First-principles data

According to DFT (r2SCAN), YInN2 [I4/mmm] has a conduction-band effective mass of 0.17 m_0.

At the Tersoff (force field) level, Si5C3 [P-43m] (-1.5% biaxial strain in the (001) plane) shows an average volume per atom of 12.3 Å³/atom.

At the DFT (PBEsol) level, Ge2SiN4 [I-42d] (-2.25% biaxial strain in the (100) plane) shows a strain-induced change in total energy of 9.322 meV per atom and a mean biaxial stress (tension positive) of -6.018 GPa.

At the PBE+D3(BJ) level, SnSi4C5 [R3m] (+0.75% biaxial strain in the (10-10) plane) shows a conduction-band effective mass of 0.37 m_0.

According to MACE-MPA-0 (machine-learned potential), Ni7Si4 [P-6m2] has an enthalpy of formation of -0.47 eV/atom.

According to MACE-MPA-0 (machine-learned potential), SnPbCsI5 [Fmmm] has an average volume per atom of 44.8 Å³/atom.

At the DFT (PBE) level, TaSi5C5Sn [P3] (-3% uniaxial strain along [11-20]) shows an average DOS within approximately ±0.4 eV of the Fermi level of 0.242 states/eV per atom, a strain-induced change in total energy of 6.754 meV per atom and an applied uniaxial stress (σ > 0 for tension) of -5.722 GPa.

At the PET-OMat-S (machine-learned potential) level, Al8C3Sn3 [C2/m] (remark: without LO-TO splitting) shows a top zone-centre optical mode of 719 1/cm.

At the DFT (r2SCAN) level, a two-dimensional (2D) nanosheet of hafnium(IV) sulfide (HfS2) (+3% biaxial strain in its plane) (remark: without LO-TO splitting) shows a top zone-centre optical mode of 311 1/cm.

At the DFT (PBE) level, Zn4PtFeMn2 [Pmmm] (+2% uniaxial strain along [100]) shows a magnetic moment of 1.05 μB per atom.

According to r2SCAN+D3(BJ)-ATM, NbTaK2O6 [Pm] has an enthalpy of formation of -2.88 eV/atom.

According to DFT (PBEsol), α-cristobalite-like carbon dioxide (remark: without LO-TO splitting) has a top zone-centre optical mode of 1242 1/cm. Experiment gives CO2 (alpha-CO2 (cubic), Pa-3) a highest zone-centre phonon of 2344 cm⁻¹ (film, 65 K, infrared transmission spectroscopy).